DFT results

SevenNet-l3i5+D3(BJ) (machine-learned potential) run on CCl3F3Si [C2/m], at 1 GPa finished: cell volume per atom = 19.3 Å3/atom [lab value: CCl3F3Si (C2/m) at ambient pressure: volume = 21.24 Å³/atom (diffraction)]
DFT-HSE06 run on half-Heusler UPtSn finished: electronic density of states near the Fermi level (within about 0.2 eV) = 1.268 states/eV per atom, electron spin polarization in an energy window around E_F = 74.73 %, highest spin magnetic moment among all atomic sites = 2.139 μB
DFT (LDA) run on Al1 Co1 Hg1 Rh1 [F-43m, #216] finished: net magnetic moment μ = 0.00 μ_B/atom
BLYP+SOC run on Co1 Ni1 [R-3m, #166], 9 GPa finished: calculated VBM–CBM gap = 0.00 eV
HLE17 run on KScO2 [P63/mmc], at 10 GPa finished: calculated VBM–CBM gap = 4.38 eV
DFT-PBEsol run on bismuth niobate [P-1, #2], biaxial ε_∥ = -1%, (010) plane finished: average electron effective mass = 0.94 m_e
TASK run on Fe2 O9 Sr3 Ti1 [P4/mmm, #123] finished: calculated VBM–CBM gap = 0.00 eV
DFT-PBEsol run on N2 S1 Ti2 [Cmc21, #36], uniaxially strained by -2% along [001] finished: minimum optical phonon frequency ω_min at the Γ point (imaginary modes negative) = 68.38 cm⁻¹, mean high-frequency relative permittivity = 8.141, long-wavelength index of refraction (isotropic average) = 2.853